{"formula": "monoclinic CaGa₄O₇", "sg": "C2/c", "case": "+2.4% uniaxial strain along [100]", "xc": "PBEsol", "conduction-band effective mass [m₀]": 0.35}
{"formula": "chalcopyrite CdSiP₂", "case": "-0.75% biaxial strain in the (001) plane", "xc": "MACE-MPA-0 (machine-learned potential)", "volume per atom [Å^3/atom]": 21.9}
{"formula": "C8H7ClO2Ru", "sg": "P-1", "xc": "r2SCAN+D3(BJ)", "crystal density [g cm⁻³]": 2.056, "mean NN distance [Å]": 1.225, "a [Å]": 6.747, "b-axis length [Å]": 7.568, "length of lattice vector c [Å]": 9.430, "mean distance between the Cl site and its first-shell neighbors [Å]": 2.419}
{"formula": "monoclinic SnMoS₂Se₂", "sg": "Pm", "case": "at 8 GPa", "xc": "r2SCAN+rVV10", "a [Å]": 5.285, "b-axis length [Å]": 3.416, "length of lattice vector c [Å]": 6.496, "crystal density [g cm⁻³]": 6.190, "mean NN distance [Å]": 2.451, "minimum first-shell coordination distance d_min of S [Å]": 2.323}
{"formula": "monoclinic Sr₂Mg₂SiGe", "sg": "P2₁/m", "xc": "r2SCAN", "average DOS within approximately ±0.4 eV of the Fermi level [states/eV per atom]": 0.081, "relative energy vs. P4mm ordering [meV atom⁻¹]": -0.022}
{"formula": "tetragonal VRe₈", "sg": "I4/mmm", "xc": "mBEEF", "average DOS within approximately ±0.2 eV of the Fermi level [states/eV per atom]": 0.935}
{"formula": "rhombohedral Co₂Pt₂Ni₃", "sg": "R3m", "xc": "MACE-MPA-0 (machine-learned potential)", "remark": "without LO-TO splitting", "highest phonon wavenumber at q = 0 (without LO–TO splitting) [cm⁻¹]": 251}
{"formula": "orthorhombic InGa₄Sb₂As₃", "sg": "Imm2", "xc": "PET-OMat-S (machine-learned potential)", "B0 [GPa]": 50}
{"formula": "hexagonal Sc₂Te", "sg": "P6₃mc", "xc": "SevenNet-l3i5 (machine-learned potential)", "volume per atom [Å^3/atom]": 26.1}
{"formula": "Zr3VSe8", "sg": "R-3m", "xc": "LDA", "net magnetic moment μ [μB per atom]": 0.09}
{"formula": "rhombohedral Tl₄SnSe₈", "sg": "R3m", "case": "-2.25% uniaxial strain along [0001]", "xc": "SCAN+rVV10", "volume per atom [Å^3/atom]": 28.4}
{"formula": "orthorhombic HfZr₂N₂", "sg": "Immm", "xc": "r2SCAN+SOC", "formation enthalpy [eV/atom]": -1.58}
{"formula": "orthorhombic BiInO₃", "sg": "Pnma", "xc": "SevenNet-l3i5 (machine-learned potential)", "B0 [GPa]": 129}
{"formula": "B1 NpS", "case": "+1.6% biaxial strain in the (001) plane", "xc": "HSE12s", "remark": "doubtful: the cells may be in different spin or electronic states, so their differences needn't come from the stated change", "net magnetic moment μ [μB per atom]": 2.14}
{"formula": "triclinic C₁₆H₁₀O₄S₁₀", "sg": "P1̄", "case": "at 1 GPa", "xc": "HSE06+D3(BJ)", "remark": "doubtful: the cell isn't fully relaxed", "calculated minimum direct energy gap [eV]": 1.438}
{"formula": "C6H4BCl3N2Se", "sg": "C2/m", "case": "at 3 GPa", "experiment": "C6H4BCl3N2Se (C2/m) at ambient pressure: volume = 14.43 Å³/atom (296 K, diffraction)", "xc": "r2SCAN+D3(BJ)", "volume per atom [Å^3/atom]": 12.2}
{"formula": "SnO2", "sg": "Pbca", "experiment": "SnO2 (rutile, P42/mnm): band gap = 3.6 eV (direct, low temperature)", "xc": "DD-PBE0", "calculated minimum direct energy gap [eV]": 3.486}
{"formula": "tetragonal Au₃Mg", "sg": "I4/mmm", "case": "-1% uniaxial strain along [001]", "xc": "HSE06", "average DOS within approximately ±0.2 eV of the Fermi level [states/eV per atom]": 0.246, "⟨vF⟩ [10⁵ m/s]": 14.13, "E(ε) − E(0) [meV atom⁻¹]": 0.331, "applied uniaxial stress (σ > 0 for tension) [GPa]": -0.593}
{"formula": "trigonal In₂Pb₇", "sg": "P3̄1m", "xc": "WC", "remark": "doubtful", "average DOS within approximately ±0.2 eV of the Fermi level [states/eV per atom]": 0.436}
{"formula": "cubic Lu₆Al₂O", "sg": "Fm3̄m", "xc": "MACE-MPA-0 (machine-learned potential)", "B0 [GPa]": 72}
{"formula": "V2InO6", "sg": "C2/m", "case": "+1.5% biaxial strain in the (001) plane", "xc": "r2SCAN", "a [Å]": 9.581, "b-axis length [Å]": 3.619, "length of lattice vector c [Å]": 6.706, "crystal density [g cm⁻³]": 4.973, "mean NN distance [Å]": 1.823, "minimum first-shell coordination distance d_min of In [Å]": 2.151}
{"formula": "tetradymite-type Bi₂Te₂Se", "xc": "r2SCAN+D3(BJ)", "volume per atom [Å^3/atom]": 32.9}
{"formula": "C54 TiGe₂", "sg": "Fddd", "case": "-0.5% biaxial strain in the (010) plane", "xc": "r2SCAN", "average DOS within approximately ±0.2 eV of the Fermi level [states/eV per atom]": 0.330, "E(ε) − E(0) [meV atom⁻¹]": 0.868, "average in-plane normal stress (+ tensile, − compressive) [GPa]": -1.854}
{"formula": "D022 TaPd₃", "sg": "I4/mmm", "case": "-0.5% biaxial strain in the (110) plane", "xc": "PBEsol", "average DOS within approximately ±0.2 eV of the Fermi level [states/eV per atom]": 0.355, "⟨vF⟩ [10⁵ m/s]": 5.303, "E(ε) − E(0) [meV atom⁻¹]": 1.169, "average in-plane normal stress (+ tensile, − compressive) [GPa]": -2.259}